Calculated properties

1. trigonal V2Nb2Sr5O15 (P3m1): r2SCAN mean atomic volume 13 Å³ per atom
2. monoclinic Sn2ZrHf3S4Se8 (Cm): rev-vdW-DF2 mean atomic volume 24 Å³ per atom
3. Zr2Ag3PdSn2 (Pn-3m): r2SCAN mean atomic volume 19 Å³ per atom
4. LaYCrN4 (P21/m): r2SCAN mean atomic volume 14 Å³ per atom
5. monoclinic Pt2CoNi3 (Pm): PBEsol mean atomic volume 12 Å³ per atom
6. orthorhombic Pb2InFe3 (Cmmm): PBEsol mean atomic volume 18 Å³ per atom
7. rhombohedral Pt3Hf2Mg2 (R-3m): r2SCAN+D3(BJ)-ATM mean atomic volume 19 Å³ per atom
8. tetragonal ZnHgMg2Se4 (I-42m): r2SCAN mean atomic volume 26 Å³ per atom
9. cubic InPt4La (F-43m): r2SCAN+rVV10 mean atomic volume 19 Å³ per atom
10. orthorhombic BaZrF6 (barium hexafluorozirconate) (Cmme): PBEsol mean atomic volume 15 Å³ per atom; vs expt.: volume = 15.02 Å³/atom (293 K, diffraction)
11. cubic Al4CdMnO8 (F-43m): LDA mean atomic volume 10 Å³ per atom
12. orthorhombic NiCrP (Pnma): r2SCAN (remark: not the ground state; doubtful) mean atomic volume 12 Å³ per atom